{"compound": "BaRh3Sn2", "space_group": "P6/mmm", "system": "(10-10) surface", "method": "r²SCAN", "surface energy [J/m2]": 1.2}
{"compound": "PdSn₄", "space_group": "Ccce", "method": "r²SCAN", "bulk modulus [GPa]": 65, "expt.": "bulk modulus = 89 GPa (powder)"}
{"compound": "Sr₂MnSnO₆", "space_group": "Fm3̄m", "method": "the RPA on the spins' coupling (on r2SCAN+U's orbitals)", "lead of parallel spins by the RPA [meV per magnetic atom]": -13}
{"compound": "TiTa2Fe8Al", "space_group": "P3m1", "method": "r²SCAN", "bulk modulus [GPa]": 163}